| Formula | Symmetry | System | Theory | Remark | Result | experiment |
|---|---|---|---|---|---|---|
| Sc6TeO12 | R-3 | - | HSE | - | volume 11.3 Å^3/atom | - |
| Fr2ZnF5 | P4/mmm | +2% uniaxial strain along [110] | HSE | without LO-TO splitting | ω_max(Γ) 471 cm^-1 | - |
| HfSc5Ru4Ga2 | I4/mmm | - | GGA-PBEsol | - | heat of formation -0.67 eV per atom | - |
| chalcopyrite AgGaS2 | - | -0.75% uniaxial strain along [001] | GGA-PBEsol | - | volume 20.9 Å^3/atom | unstrained AgGaS2 (I-42d): volume 21.15 Å³/atom (diffraction) |